Computed values

formula	space group	theory	V/N [Å³ per atom]	experiment
B2 RuGa	Pm-3m	r²SCAN+rVV10	13.4	volume 13.64 Å³/atom (diffraction)
braunite (Mn7SiO12)	-	vdW-DF2	11.1	volume 10.38 Å³/atom (diffraction)